Calculated properties

[DFT-r2SCAN] MnTi4S8 (C2/m, monoclinic): average volume per atom = 19.0 A^3/atom
[r²SCAN+rVV10] Rb2IF (P4/nmm): average volume per atom = 34.6 A^3/atom
[DFT-r2SCAN] NaLuMo2O8 (I-4, tetragonal): average volume per atom = 12.2 A^3/atom
[r²SCAN+U] Ca2MnO3 (P-3m1): average volume per atom = 12.8 A^3/atom
[DFT-r2SCAN] TiCoSi (Pnma): average volume per atom = 12.9 A^3/atom
[r²SCAN+rVV10] C4H12B10O4 (P-1, triclinic): average volume per atom = 9.2 A^3/atom [experimental value: volume = 9.67 Å³/atom (153 K, diffraction)]
[DFT-r2SCAN] Pd7Pt3 (C2/m, monoclinic): average volume per atom = 15.0 A^3/atom
[DFT-r2SCAN] La3Cu2Zn4 (C2/m, monoclinic): average volume per atom = 21.8 A^3/atom
[DFT-r2SCAN] BaB4O7 (Pmn21): average volume per atom = 8.9 A^3/atom
[DFT-r2SCAN] CaCo2B2N (I4/mmm, tetragonal): average volume per atom = 10.3 A^3/atom
[DFT-r2SCAN] Sr3Ag2Ge3 (Cmcm, orthorhombic): average volume per atom = 26.3 A^3/atom
[DFT-r2SCAN] Sr2Pt4BiSb3 (P-4m2, tetragonal): average volume per atom = 23.9 A^3/atom
[DFT-r2SCAN] La4AuGe3 (Pmm2, orthorhombic): average volume per atom = 27.5 A^3/atom
[DFT-r2SCAN] Ag2PbGeS4 (Ama2, orthorhombic): average volume per atom = 22.8 A^3/atom
[r²SCAN+rVV10] HoErCBr2 (P3m1): average volume per atom = 23.0 A^3/atom
[DFT-r2SCAN] Er2Fe2Si2C (C2/m): average volume per atom = 15.2 A^3/atom
[DFT-r2SCAN] Pu3Ga4Al7 (C2/m, monoclinic): average volume per atom = 18.9 A^3/atom
[DFT-r2SCAN] Sr2NiSn3 (Fmmm): average volume per atom = 29.3 A^3/atom
[r²SCAN+rVV10] Ni2PdTe3 (P21/m, monoclinic): average volume per atom = 21.3 A^3/atom
[r²SCAN+rVV10] C11H24N2O4 (P1, triclinic): average volume per atom = 7.7 A^3/atom [experimental value: volume = 8.18 Å³/atom (150 K, diffraction)]
[r²SCAN+rVV10] La4TeSeS2 (P2/m, monoclinic): average volume per atom = 28.1 A^3/atom
[DFT-r2SCAN] CaPdAs2 (Cmcm, orthorhombic): average volume per atom = 20.9 A^3/atom
[DFT-r2SCAN] V10Ge3Si3 (Fmm2, orthorhombic): average volume per atom = 13.4 A^3/atom
[DFT-r2SCAN] CaZrFe2Si2C (Cm, monoclinic): average volume per atom = 14.8 A^3/atom